DFT results

formula & symmetry & case & expt. & theory & remark & result \\
\hline
Cd$_2$CuO$_4$Sn & P4mm, no. 99 & - & - & DFT-PBE & without LO-TO splitting & highest zone-center phonon 521 cm-1 \\
Ni3CuIn2 & P-6m2 & - & - & DFT-r2SCAN & - & volume 14 Å³/atom \\
BaO$_6$SnZr$_2$ & Pmm2, no. 25 & biaxially strained by +1% in the (001) plane & - & PET-MAD-S 1.6 (machine-learned potential) & - & energy relative to the unstrained cell 2.242 meV/atom; mean in-plane stress, positive in tension 2.469 GPa \\
GePd$_2$Si & P2$_1$, no. 4 & biaxially strained by -1.6% in the (001) plane & - & PET-OMAD-S (machine-learned potential) & doubtful: it relaxed to a cell whose proportions differ from the given one's by over 8% & volume 15 Å³/atom \\
PbSb$_2$Sn & R3m, no. 160 & under an applied pressure of 2 GPa & - & PET-MAD-S 1.6+D3(BJ) (machine-learned potential) & - & volume 37 Å³/atom \\
Al$_2$LuO$_6$Y & P$\bar{3}$m1, no. 164 & biaxially strained by +1.6% in the (0001) plane & - & DFT-PBE & - & hole mass (harmonic mean over directions) 1.164 m_e; energy relative to the unstrained cell 3.852 meV/atom; mean in-plane stress, positive in tension 3.387 GPa \\
SrPbTi2O6 & Imm2 & - & - & MACE-MPA-0 (machine-learned potential) & - & formation energy -2.9 eV/atom \\
Cd$_2$STe & Cm, no. 8 & - & - & DFT-r2SCAN & - & formation energy -0.6 eV/atom \\
Nb2WMoS8 & Pmm2 & -1% biaxial strain in the (010) plane & - & PBE+D3(BJ) & - & density of states within about 0.4 eV of the Fermi level 0.444 states/eV per atom; energy relative to the unstrained cell 3.025 meV/atom; mean in-plane stress, positive in tension -2.621 GPa \\
FePd & P6$_3$/mmc, no. 194 & biaxially strained by +2% in the (0001) plane & unstrained FePd (P4/mmm): ordered moment = 2.9 μB (for Fe, neutron diffraction) & DFT (LDA) & - & density of states within about 0.2 eV of the Fermi level 0.824 states/eV per atom; mean Fermi velocity 3.496 10⁵ m/s; spin polarisation near the Fermi level -62.66 %; largest spin moment on one atom 2.792 μB \\
TiTaSi2 & R-3m & - & - & DFT-PBEsol & - & resistivity times mean free path, ρλ (in the basal plane) 11.26 10⁻¹⁶ Ω m²; resistivity times mean free path, ρλ (along c) 13.09 10⁻¹⁶ Ω m² \\
EuNi2Ge2 & I4/mmm & -1% uniaxial strain along [110] & unstrained EuNi2Ge2 (ThCr2Si2-type tetragonal, I4/mmm): a = 4.144, c = 10.15 Å (300 K, quoted from earlier experiment) & DFT-PBE & - & lattice constant a 4.121 Å; lattice constant c 10.10 Å; density 8.033 g/cm³; mean distance to the nearest neighbour 2.538 Å; shortest distance from Eu to its first shell of neighbours 3.191 Å; longest distance from Eu to its first shell of neighbours 3.258 Å \\
CdO$_4$SnZn$_2$ & Imm2, no. 44 & under an applied pressure of 7.5 GPa & - & PBEsol+D3 & - & calculated band gap 0.0 eV \\
N$_3$NbTaV & P$\bar{6}$m2, no. 187 & P$\bar{6}$m2 ordered phase, 14% dissimilar pairs & - & DFT-PBEsol & - & density of states within about 0.4 eV of the Fermi level 0.153 states/eV per atom \\
Mo3P & I-42m & -3.6% biaxial strain in the (001) plane, other dimensions held & - & DFT-r2SCAN & - & density of states within about 0.4 eV of the Fermi level 0.604 states/eV per atom; energy relative to the unstrained cell 81.31 meV/atom; mean in-plane stress, positive in tension -27.02 GPa \\
CdO$_2$Zn & R3m, no. 160 & - & - & DFT-PBE & - & density 5.962 g/cm³; mean distance to the nearest neighbour 2.049 Å; lattice constant a 3.428 Å; lattice constant c 17.23 Å; mean distance from the Cd site to its 4 nearest neighbours 2.201 Å \\
Hf$_3$N$_8$Si$_3$ & R3, no. 146 & lattice fixed to that of Ge$_3$Si$_3$N$_8$ & - & DFT-PBEsol & - & calculated smallest direct gap 2.593 eV \\
N$_2$SnZn & R3m, no. 160 & biaxially strained by -2% in the (0001) plane & - & DFT-PBEsol & - & volume 13 Å³/atom \\
S$_2$Ta & - & 2D form & - & MS2 & - & work function 5.2 eV \\
Cu$_2$PdTi & P4/mmm, no. 123 & - & - & DFT-PBEsol & - & density of states within about 0.2 eV of the Fermi level 1.455 states/eV per atom; mean Fermi velocity 1.840 10⁵ m/s; spin polarisation near the Fermi level 24.49 %; largest spin moment on one atom 0.523 μB \\
AsBInP & P$\bar{4}$m2, no. 115 & - & - & PET-MAD-S 1.6 (machine-learned potential) & - & volume 19 Å³/atom \\
MoNTi & I$\bar{4}$m2, no. 119 & - & - & DFT-r2SCAN & - & lattice constant a 4.246 Å; lattice constant c 7.942 Å; density 7.323 g/cm³; mean distance to the nearest neighbour 2.093 Å; shortest distance from Mo to its first shell of neighbours 2.093 Å; longest distance from Mo to its first shell of neighbours 2.125 Å \\
cubic perovskite CsCdF3 & Pm-3m & +3.6% uniaxial strain along [001] & - & DFT-r2SCAN & - & electron effective mass 0.42 m_e \\
Li$_3$PS$_2$Se$_2$ & Fmm2, no. 42 & - & - & DFT (LDA) & doubtful: it relaxed to a cell whose proportions differ from the given one's by over 8% & volume 18 Å³/atom \\
CoNbRhRu & Pmmm, no. 47 & biaxially strained by +4.5% in the (001) plane & - & DFT-PBEsol & - & density of states within about 0.2 eV of the Fermi level 1.016 states/eV per atom; mean Fermi velocity 3.559 10⁵ m/s; energy relative to the unstrained cell 64.39 meV/atom; mean in-plane stress, positive in tension 16.17 GPa \\
CrMn$_2$Se$_3$ & C2/m, no. 12 & - & - & DFT-PBEsol & - & magnetic moment 0.2 μB/atom \\
Ti3Mn3InSb & Amm2 & - & - & DFT (LDA) & doubtful & density of states within about 0.2 eV of the Fermi level 0.958 states/eV per atom; spin polarisation near the Fermi level -9.22 %; largest spin moment on one atom 2.206 μB \\
AlCu$_2$InO$_4$ & C2/m, no. 12 & - & - & AM05 & doubtful & hole mass (harmonic mean over directions) 3.073 m_e \\
SnGeSi4 & Cm & +2.4% uniaxial strain along [100] & - & MACE-MPA-0 (machine-learned potential) & - & energy relative to the unstrained cell 4.316 meV/atom; uniaxial stress, positive in tension 2.317 GPa \\
Al$_2$AsBN$_4$ & Pm, no. 6 & - & - & PET-OMat-S (machine-learned potential) & - & lowest optical phonon at the zone centre (negative if imaginary) 132.9 cm⁻¹ \\
GaN$_2$Y & Pmc2$_1$, no. 26 & - & - & DFT-PBEsol & - & calculated band gap 1.2 eV \\
GeLi$_4$O$_4$ & P$\bar{1}$, no. 2 & biaxially strained by +2% in the (001) plane & - & DFT-PBEsol & - & lattice constant a 5.237 Å; lattice constant b 5.265 Å; lattice constant c 7.542 Å; density 3.007 g/cm³; mean distance to the nearest neighbour 1.857 Å; shortest distance from Ge to its first shell of neighbours 1.752 Å \\